When ZrNi₃B [#221] is calculated with PBEsol+DMFT, the largest lasting moment of a d shell in the paramagnet is 0.100 μB, the largest instantaneous moment of a d shell is 1.037 μB and the mass enhancement of the quasiparticles is 1.273. We ran PBEsol+SOC on cubic spinel MgV₂O₄ (+1% (001) biaxial strain) (remark: not the ground state) and found that its net moment is 0.6 μB/atom. When Hf₂Mo [#63] (uniaxial [010] strain of +2%) is calculated with v2-sregTM, the calculated band gap is 0.0 eV. When RbF₂ [#139] (fixed CsF₂ cell) is calculated with r²SCAN, the mean distance to the nearest neighbour is 2.197 Å and the mean distance from the Rb site to its 2 nearest neighbours is 2.669 Å. We ran r²SCAN on CaAuP [#63] and found that its volume is 21 Å³/atom. Experiment gives CaAuP (P63/mmc) a volume of 20.47 Å³/atom (diffraction). When magnesium thioaluminate [#166] is calculated with vdW-DF3-opt2, the calculated band gap is 2.0 eV. Measurements on MgAl2S4 (Pnma) find an optical gap of 4.33 eV (at 13 K, by optical absorption, on a single crystal). We ran PET-OMAD-S (machine-learned potential) on In₃GaAlP₅ [#44] and found that its energy of formation is -0.3 eV/atom. When TiFe₂In [#225] is calculated with DFT-LDA, the net moment is 0.2 μB/atom. When FePb [#65] is calculated with DFT-LDA, the density of states within about 0.4 eV of the Fermi level is 0.793 states/eV per atom, the spin polarisation near the Fermi level is -38.37 % and the largest spin moment on one atom is 2.651 μB. When ZrMoSi2 [Pmc21] is calculated with r²SCAN, the volume is 16 Å³/atom. When AlBiO₂ [#12] is calculated with HISS, the volume is 13 Å³/atom. We ran HSE on ω-titanium (+2.4% [11̄00] uniaxial strain, lateral dimensions fixed) (remark: without LO-TO splitting) and found that its top optical phonon is 246 cm-1. We ran MACE-MPA-0 (machine-learned potential) on Sc₂ZrGaO [#123] and found that its bulk modulus is 111 GPa. When SrCaLa₄In₂N₂ [#139] (uniaxial [110] strain of +2.4%) is calculated with r2SCAN+SOC, the volume is 27 Å³/atom. When Ga3AsSb2 [P-3m1] is calculated with OFR2, the energy of formation is 0.0 eV/atom. We ran rVV10 on In3GaBi4S4 [P1] and found that its volume is 30 Å³/atom. When MgInAlO4 [R3m] (-1% uniaxial strain along [0001]) is calculated with GGA-PBEsol, the energy relative to the unstrained cell is 0.770 meV/atom and the uniaxial stress, positive in tension is -2.024 GPa. We ran GGA-PBEsol on Ta3AlC [Cmcm] and found that its volume is 15 Å³/atom. We ran SevenNet-0 (machine-learned potential) on MgLu2SnO6 [R-3] and found that its elastic constant C44 is 55.30 GPa, its Poisson's ratio (Hill average) is 0.256, its longitudinal speed of sound in a polycrystal is 4.958 km/s, its transverse speed of sound in a polycrystal is 2.840 km/s and its elastic Debye temperature is 401.4 K. We ran GGA-PBEsol on KNa2ZnH5 [Immm] (-1% biaxial strain in the (001) plane) (remark: without LO-TO splitting) and found that its top optical phonon is 1330 cm-1. When Li3PSe4 [Pmn21] is calculated with GGA-PBEsol (remark: without LO-TO splitting), the top optical phonon is 444 cm-1. When Mo2WSe6 [Cm] (at 1.5 GPa) is calculated with rVV10, the volume is 21 Å³/atom. When Ti3Co2IrAl6 [Cmmm] is calculated with PET-OMat-S (machine-learned potential), the volume is 14 Å³/atom. When Al₄NP₂Sb [#115] is calculated with r²SCAN, the calculated band gap is 0.5 eV. When Zr₂TiAg [#131] is calculated with GGA-PBEsol (remark: without LO-TO splitting), the top optical phonon is 238 cm-1. When TiCr₂ [#227] (ε_biax = +3% in the (001) plane, all other strains zero) is calculated with HSEsol, the calculated band gap is 0.0 eV. We ran PET-OMAD-S (machine-learned potential) on BaSnZnSb₂ [#36] and found that its lowest optical phonon at the zone centre (negative if imaginary) is 42.43 cm⁻¹. We ran PET-OMat-S+D3(BJ) (machine-learned potential) on vanadyl arsenate [#129] and found that its lowest optical phonon at the zone centre (negative if imaginary) is -113.9 cm⁻¹. When MnCo2Pd [P4mm] (at 6 GPa) is calculated with r²SCAN, the change in volume is -3.447 %. We ran PET-OMat-S (machine-learned potential) on CuAg [#191] and found that its energy of formation is 0.2 eV/atom. When niobium [#70] is calculated with PET-OMAD-S (machine-learned potential) (remark: without LO-TO splitting), the top optical phonon is 205 cm-1. We ran HSE06+D3(BJ) on 1T-palladium disulfide [#164] and found that its density of states within about 0.2 eV of the Fermi level is 0.196 states/eV per atom and its mean Fermi velocity is 4.572 10⁵ m/s.